DFT results

crystal  space group  system  theory  theoretical band gap [eV]  experiment
WRh2  Cmcm  -  AM05  0.00  -
PdPtF6  R-3  -  r²SCAN  0.00  -
Al3P2As  P3m1  uniaxial strain ∥ [1-100]: +0.75%  WC  1.19  -
ScPt2Sn  P63/mmc  -  r²SCAN  0.00  -
SrAuLiSi2  I-4m2  -  GGA-PBEsol  0.00  -
KAgO2  C2/c  -  HISS+SOC  3.83  -
InAlP2  P-4m2  +3% biaxial strain in the (001) plane, other dimensions held  GW (G0W0@r2SCAN)  2.32  Al0.5In0.5P (alloy, F-43m): smallest direct gap = 2.61 eV (film, 6e+17 carriers per cm³, p-type cladding layer in laser structure, photoreflectance)
SrCaAlNbO6  F-43m  -  B1WC  4.48  -
Cu3In2  P-3m1  in the unit cell of Ag3In2  r²SCAN  0.00  -
AlB2-type ScZn2  -  -  r2SCAN+D3(BJ)-ATM  0.00  -
K2NaYI6  R3  -  r²SCAN  3.89  -
Na2CuAsS4  I-42m  -  HISS  2.70  -
LaAl2Sb  P4/mmm  in the unit cell of LaSn2Sb  HSE12s  0.00  -
TaCu  P4/mmm  -  HSE  0.00  -
LaYPt2  Amm2  biaxial ε_∥ = +1.6%, (001) plane  HSE  0.00  -
marcasite-type ruthenium dinitride  -  uniaxial strain ∥ [001]: +1.5%  HSE  0.00  -
K2NiF4-type Ca2SiO4  I4/mmm  -  HSE  6.15  -
MgScNS  P4/mmm  -  PBEsol+D3(BJ)-ATM  0.47  -
AuGaTe2  I-42d  in the unit cell of AuInTe2  HSEsol  0.00  -
Li3CuCl4  R3m  -  HSE  3.66  -
HgI2 (mercury(II) iodide)  Cmc2_1  -  DD-PBE0  3.86  band gap = 2.39 eV (β)
V2CuC  R3m  in the unit cell of V2RhC  HSE  0.00  -
GaAg3  P-6m2  -  MS-PBEl  0.00  -
Ca2InSbO6  C2/m  -  HSE  3.86  Ca2InSbO6 (P21/c): band gap = 4.5 eV (powder, diffuse reflectance)
Rb2YScSe4  P2/m  uniaxial strain ∥ [001]: +1.2%  DD-r2SCANH  3.09  -
MgCN2 (magnesium cyanamide)  P6_3/mmc  -  QSGW  7.06  -
YGaO2S  P4mm  -  rev-vdW-DF2  1.89  -
MgSc2GeO6  R-3  -  ωB97X  11.86  -
Al2PSb  R3m  at 1 GPa  GLLB-SC  1.14  -
Al3B2P4Sb  R3m  in the unit cell of Al3B2As4Sb  HSE  0.00  -
MgSc2HfO6  R3  -  evGW0@r2SCAN  7.42  -
ordered Mg1.5Cd0.5OS  C2  -  DSH  3.76  -